Computed values

InAl$_3$N$_2$As$_2$ [P3m1, no. 156], (11-20)-plane biaxial strain: -0.5%; r2SCAN; electronic DOS in a window of about ±0.2 eV centered on the Fermi energy 0.051 states/eV per atom; E$_{strain}$ 0.487 meV per atom; ⟨σ$_∥$⟩ (tension positive) -0.915 GPa
SrVNO$_2$ [P4mm, no. 99]; PBEsol (remark: doubtful); direction-averaged optical dielectric constant 6.801; isotropic average of the lattice thermal conductivity tensor at room temperature 6.942 W/(m·K); in-plane (⊥ c) lattice thermal conductivity at room temperature 8.273 W/(m·K); orientation-averaged phonon thermal conductivity at room temperature for isotopically pure material 6.958 W/(m·K); mean long-wavelength refractive index 2.608
MgAgVO$_4$ [I-4, no. 82]; PBEsol; lowest Γ-point phonon frequency excluding acoustic modes (imaginary reported as negative) 46.61 cm⁻¹; direction-averaged optical dielectric constant 3.887; isotropic average of the lattice thermal conductivity tensor at room temperature 1.134 W/(m·K); in-plane (⊥ c) lattice thermal conductivity at room temperature 1.172 W/(m·K); lattice thermal conductivity in the c direction at room temperature 1.058 W/(m·K); orientation-averaged phonon thermal conductivity at room temperature for isotopically pure material 1.134 W/(m·K)
AgHg$_2$InSe$_4$ [I-42m, no. 121]; HSE06; formation energy -0.4 eV per atom
BaPdSiGe2 [I4mm]; MACE-MPA-0 (machine-learned potential); formation energy -0.5 eV per atom
Ni$_2$Cu$_2$InSn [I4mm, no. 107]; HSE06; lowest Γ-point phonon frequency excluding acoustic modes (imaginary reported as negative) 81.00 cm⁻¹
RbLiZn$_3$O$_4$ [Cm, no. 8]; PBEsol (remark: without LO-TO splitting); highest-frequency Γ mode without LO–TO splitting 612 cm⁻¹
B2 MnPd [Pm-3m], -2% biaxial strain in the (110) plane; HISS (remark: not the ground state; doubtful); E$_{strain}$ 5.383 meV per atom
Au$_2$GaAlO$_4$ [Pnnm, no. 58]; PBEsol; lowest Γ-point phonon frequency excluding acoustic modes (imaginary reported as negative) 56.28 cm⁻¹
HgZn4Te5 [I-4m2], at 2 GPa; r2SCAN; average volume per atom 29 Å3/atom
In$_2$AlGaTe$_4$ [C2, no. 5]; r2SCAN; K$_0$ 9 GPa
BaHBrCl [Pm, no. 6], (001)-plane biaxial strain: +0.5%; MACE-MPA-0 (machine-learned potential); E$_{strain}$ 0.179 meV per atom; ⟨σ$_∥$⟩ (tension positive) 0.188 GPa
ZrCu$_2$Ni$_2$Ga [Imm2, no. 44], (001)-plane biaxial strain: -1%; vdW-DF; electronic DOS in a window of about ±0.2 eV centered on the Fermi energy 0.720 states/eV per atom
Y$_3$Au$_2$Ga [P4/mmm, no. 123], uniaxial ε_[100] = +1.5%, ε$_⊥$ = 0; PBEsol (remark: without LO-TO splitting); highest-frequency Γ mode without LO–TO splitting 165 cm⁻¹
Na2ThBr3Cl3 [P31m]; r2SCAN+D3(BJ)-ATM; direction-averaged optical dielectric constant 2.819; mean long-wavelength refractive index 1.679; birefringence n$_∥$ − n$_⊥$ relative to the optic axis -0.059
GaTaSe$_4$ [P2/c, no. 13]; LDA (remark: doubtful: it includes the strain energy of another functional's geometry); formation energy -0.5 eV per atom
In$_4$Bi$_3$SbS$_{12}$ [Pm, no. 6]; r2SCAN; maximum zone-centre vibrational frequency of the computational cell 317.3 cm⁻¹; mixing enthalpy with respect to Pnma InSbS$_3$ and Pnma InBiS$_3$ 1.465 meV per atom
WMoS$_3$Se [P3m1, no. 156], +3.6% strain applied along the [0001] axis; rev-vdW-DF2; computed band gap 0.9 eV
KAuSe2 [P4/mbm], -2% biaxial strain in the (100) plane; LDA; E$_{strain}$ 4.728 meV per atom; ⟨σ$_∥$⟩ (tension positive) -1.486 GPa
Mg$_2$ZnCd$_3$S$_2$Se$_4$ [P1, no. 1]; PET-OMat-S+D3(BJ) (machine-learned potential); average volume per atom 25 Å3/atom
CsKRbIrH6 [F-43m]; BEEF-vdW; K$_0$ 23 GPa
BeHg$_6$Se$_5$Te$_2$ [R3m, no. 160]; r2SCAN (remark: without LO-TO splitting); highest-frequency Γ mode without LO–TO splitting 511 cm⁻¹
HgTe [P3221], +2% biaxial strain in the (11-20) plane; HSE06; average volume per atom 34 Å3/atom [expt.: unstrained HgTe (F-43m): volume 34.01 Å³/atom (diffraction)]
CsAg2CeCl6 [R3], on the lattice of CsNa2CeCl6; HSE06; maximum spin magnetic moment on a single atom 0.985 Bohr magnetons
LaPt$_2$Cu [Cmmm, no. 65]; HSE06; computed band gap 0.0 eV
CaIn$_2$S$_3$O [Cm, no. 8]; r2SCAN; formation energy -1.4 eV per atom
Ta2Se [P4/nmm], +1% biaxial strain in the (001) plane; SCAN+rVV10; average volume per atom 19 Å3/atom [expt.: unstrained Ta2Se (P4/nmm): volume 18.67 Å³/atom (diffraction)]
Mg3ZnCd [Cm]; PET-MAD-S 1.6 (machine-learned potential) (remark: doubtful: the cell and its end members may not have kept one structure); mixing enthalpy with respect to Immm Mg$_3$Zn$_2$ and Immm Mg$_3$Cd$_2$ 9.972 meV per atom
GaSnSe$_3$ [P-31m, no. 162], +1.5% biaxial strain in (0001), no Poisson relaxation; rVV10; computed band gap 0.0 eV
YLaNi4Ga2 [P-6m2]; r2SCAN; formation energy -0.5 eV per atom
CaAsH [P2$_1$/m, no. 11]; PBEsol (remark: without LO-TO splitting); highest-frequency Γ mode without LO–TO splitting 1843 cm⁻¹
RuZn$_2$Ga [P6$_3$/mmc, no. 194]; PBEsol; computed band gap 0.0 eV